{"formula": "Fe3Co5Ni2", "sg": "Cm", "xc": "DFT (PBEsol)", "density of states within about 0.4 eV of the Fermi level [states/eV per atom]": 1.229, "spin polarisation near the Fermi level [%]": -30.23, "largest spin moment on one atom [μB]": 2.400}
{"formula": "HfVSe4", "sg": "P21/m", "case": "sheet, 2 layers", "xc": "r2SCAN+D3(BJ)", "density of states within about 0.2 eV of the Fermi level [states/eV per atom]": 0.358, "spin polarisation near the Fermi level [%]": 70.79, "largest spin moment on one atom [μB]": 1.368}
{"formula": "GdFeO3-type YVO3 (100) surface", "case": "5.6 Å thin film", "xc": "DFT (PBEsol)", "density of states within about 0.2 eV of the Fermi level [states/eV per atom]": 0.557, "spin polarisation near the Fermi level [%]": 99.82, "largest spin moment on one atom [μB]": 1.383}
{"formula": "Si5Ge3SnC", "sg": "Cm", "xc": "TM", "density of states within about 0.4 eV of the Fermi level [states/eV per atom]": 0.076}
{"formula": "CaNi4Si6", "sg": "I-42m", "xc": "r2SCAN-L", "density of states within about 0.4 eV of the Fermi level [states/eV per atom]": 0.351}
{"formula": "Mg2RuCoSb2", "sg": "C2/c", "case": "Cu-for-Co substitution, 1 of 4 replaced", "xc": "HSE06 hybrid DFT", "density of states within about 0.4 eV of the Fermi level [states/eV per atom]": 0.326, "spin polarisation near the Fermi level [%]": 12.16, "net spin moment of the cell [μB]": 3.111, "largest spin moment on one atom [μB]": 1.706}
{"formula": "ordered MoS1.5Se0.5", "sg": "Pmc2_1", "xc": "rVV10", "calculated band gap [eV]": 0.78, "experiment": "MoS1.5Se0.5 (alloy, P63/mmc): optical gap = 1.79 eV (1 layer, photoluminescence)"}
{"formula": "BeHgS2", "sg": "R3m", "xc": "r2SCAN meta-GGA", "hole mass (harmonic mean over directions) [m_e]": 0.409}
{"formula": "Pd2Si (dipalladium silicide)", "sg": "P4/nmm", "case": "neutral Pd antisite on the Si site, 24-atom simulation cell", "xc": "r2SCAN meta-GGA", "density of states within about 0.4 eV of the Fermi level [states/eV per atom]": 0.379}
{"formula": "SrAu3Zn2", "sg": "P6/mmm", "case": "Sn-for-Zn substitution, 1 of 12 replaced", "xc": "rMS-RPBEl", "density of states within about 0.4 eV of the Fermi level [states/eV per atom]": 0.387}
{"formula": "Sc7MoN8", "sg": "P4/mmm", "case": "far pair", "xc": "DFT (PBEsol)", "remark": "doubtful", "interaction energy of the pair (negative for attraction) [eV]": 0.121}
{"formula": "FeCo2Ge", "sg": "Fm-3m", "xc": "PBEsol+DMFT", "largest lasting moment of a d shell in the paramagnet [μB]": 2.536, "largest instantaneous moment of a d shell [μB]": 2.733}
{"formula": "Y4GaTeSe2", "sg": "P2/m", "case": "neutral Y monovacancy (next to 1 Ga, 3 Se and 2 Te), 32-atom supercell, elemental reference states", "xc": "SevenNet-0 (machine-learned potential)", "defect formation energy [eV]": 1.39}
{"formula": "Pt5Pd", "sg": "P2/m", "xc": "HSE06 hybrid DFT", "density of states within about 0.4 eV of the Fermi level [states/eV per atom]": 0.901}
{"formula": "TiCrC (11-20) surface", "sg": "R3m", "case": "10.3 Å thin film", "xc": "HSE06 hybrid DFT", "remark": "doubtful: it includes the strain energy of another functional's geometry", "surface energy [J/m²]": 2.83}
{"formula": "TaNb5As3P3", "sg": "Imm2", "xc": "r2SCAN+D3(BJ)", "density of states within about 0.4 eV of the Fermi level [states/eV per atom]": 0.238}
{"formula": "AsSeCl", "case": "neutral As antisite on the Se site in a sheet, 36-atom simulation cell", "xc": "r2SCAN meta-GGA", "remark": "doubtful", "net spin moment of the cell [μB]": 1}
{"formula": "NbO (niobium(II) oxide)", "sg": "Pm-3m", "case": "Cu-for-Nb substitution, 1 of 12 replaced", "xc": "r2SCAN+rVV10", "density of states within about 0.4 eV of the Fermi level [states/eV per atom]": 0.377}
{"formula": "Pb3Sn2STe4 (11-20) surface", "sg": "R3m", "case": "4.4 Å thin film", "xc": "r2SCAN meta-GGA", "mean distance to the nearest neighbour [Å]": 2.888, "distance between the film's outermost nuclei [Å]": 2.380, "shortest distance between two atoms [Å]": 2.580}
{"formula": "ScCoCuIn (110) surface", "sg": "F-43m", "case": "8.8 Å thin film", "xc": "N12", "net moment [μB per atom]": 0.00}
{"formula": "CsCuS", "sg": "Cmcm", "xc": "DFT (PBEsol)", "lowest optical phonon at the zone centre (negative if imaginary) [cm⁻¹]": 32.87}
{"formula": "ScMnGe", "sg": "I4/mmm", "case": "Y-for-Sc substitution, 1 of 10 replaced", "xc": "PBEsol+DMFT", "largest lasting moment of a d shell in the paramagnet [μB]": 3.415, "largest instantaneous moment of a d shell [μB]": 3.603}
{"formula": "Y2IrRh3Ge4", "sg": "C222", "case": "Pb-for-Ge substitution (next to 1 Ge and 4 Rh), 1 of 12 replaced", "xc": "PET-OMAD-S (machine-learned potential)", "substitution energy [eV]": 2.13}
{"formula": "Sc4AgZn (110) surface", "sg": "P4/mmm", "case": "4.6 Å thin film", "xc": "r2SCAN+rVV10", "surface energy [J/m²]": 1.28}